Formula	Symmetry	System	experimental value	Functional	Remark	Volume [Å³ per atom]
F<sub>6</sub>PdRu	P312, #149	-	-	r²SCAN	-	12.7
AsGa<sub>4</sub>NP<sub>2</sub>	Cm, #8	-1.5% [001] uniaxial strain	-	GGA-PBEsol	-	18.0
Al<sub>5</sub>As<sub>6</sub>In<sub>2</sub>Sb	R3m, #160	+1.5% [1-100] uniaxial strain	-	GGA-PBEsol	-	25.3
Bi4SSe5	C2/m	-	-	r²SCAN	-	30.7
ordered Mg<sub>0.25</sub>Cd<sub>0.75</sub>Te	Amm2, #38	-	-	GGA-PBEsol	-	34.1
MgAl2P2	P63/mmc	-	-	r2SCAN+D3(BJ)	-	19.1
Fe<sub>4</sub>Si<sub>4</sub>U	I4/m, #87	(001) in-plane biaxial strain of +1.2%	-	GGA-PBEsol	not the ground state	13.3
Rb3TaTe4	I-43m	+1.2% biaxial strain in the (001) plane	-	GGA-PBEsol	-	42.2
C<sub>4</sub>H<sub>4</sub>N<sub>8</sub>O<sub>2</sub>	P2<sub>1</sub>/c, #14	under an applied pressure of 1.5 GPa	C4H4N8O2 (P21/c) at ambient pressure: volume 10.03 Å³/atom (153 K, diffraction)	HSE06+D3(BJ)	-	9.4
Na<sub>3</sub>Te<sub>4</sub>V	P-43m, #215	-	-	r²SCAN	-	53.6
Co<sub>5</sub>Ni<sub>2</sub>Pt<sub>2</sub>Ru	P4mm, #99	-	-	PET-OMat-S (machine-learned potential)	-	12.3
Al<sub>3</sub>NO<sub>7</sub>	R3m, #160	-	-	MACE-MPA-0 (machine-learned potential)	-	10.7